Calculated properties

MS2 run on perovskite F3NaZn (remark: doubtful: it includes the strain energy of another functional's geometry) finished: ΔHf = -2.39 eV per atom; vs measured: formation enthalpy -1344 kJ/mol (powder, 298 K, solution calorimetry in nitric acid)
GGA-PBE run on tetragonal CuMo [P4/mmm] finished: DOS within ~0.2 eV of EF = 0.681 states/eV per atom, Fermi-surface average of vF = 5.735 10⁵ m/s
GFN1-xTB (tight binding) run on hexagonal As3B5GaN3 [P-6m2] (remark: doubtful: it relaxed to a cell whose proportions differ from the given one's by over 8%; without LO-TO splitting) finished: maximum zone-center phonon frequency (no LO-TO splitting) = 1137 1/cm
PBE+D3(BJ) run on orthorhombic AlBr4Na [Cmmm], same cell size and shape as CuAlBr4 finished: average nearest-neighbor distance = 2.461 Å, mean Na-site bond distance (CN = 4) = 2.610 Å
r2SCAN meta-GGA run on tetragonal GaO2SSr [P4/mmm] finished: DOS within ~0.2 eV of EF = 0.935 states/eV per atom
B3LYP run on orthorhombic ordered Si0.5Ge0.5 [Pmma] finished: calculated smallest valence-to-conduction band gap at the same k-point = 1.821 eV
r²SCAN+rVV10 run on FePS3 [C2/m] (remark: not the ground state) finished: magnetization M = 0.00 Bohr magnetons per atom
MACE-MPA-0 (machine-learned potential) run on V3B4 [Immm], +1.6% biaxial strain in the (001) plane finished: V/N = 8.8 Å^3/atom; vs measured: unstrained V3B4 (Immm): volume 8.52 Å³/atom (diffraction)
r2SCAN meta-GGA run on tetragonal AuPb4Rh [I422], uniaxial [110] strain of -1.6% finished: DOS within ~0.2 eV of EF = 0.483 states/eV per atom
GFN1-xTB (tight binding) run on cubic AlB3P4 [P-43m], +4.5% [111] uniaxial strain, lateral dimensions fixed (remark: doubtful: the gap is so narrow that the bands may be inverted) finished: reciprocal of the direction-averaged inverse hole effective mass = 0.132 m_e
r2SCAN meta-GGA run on B4N3P [P3m1] finished: V/N = 7.2 Å^3/atom
HSE06@PBE run on tetragonal CdGeNa2O4 [I-4m2], under 3 GPa finished: calculated band gap Eg = 2.48 eV